{"compound": "simple cubic arsenic", "method": "MACE-MPA-0 (machine-learned potential)", "bulk modulus K [GPa]": 84, "experiment": "As (R-3m): bulk modulus = 41.2 GPa (single crystal, single-crystal X-ray diffraction in helium at room temperature)"}
{"compound": "rhombohedral Ag2TaNbO6", "space_group": "R-3, no. 148", "method": "MACE-MPA-0 (machine-learned potential)", "bulk modulus K [GPa]": 164}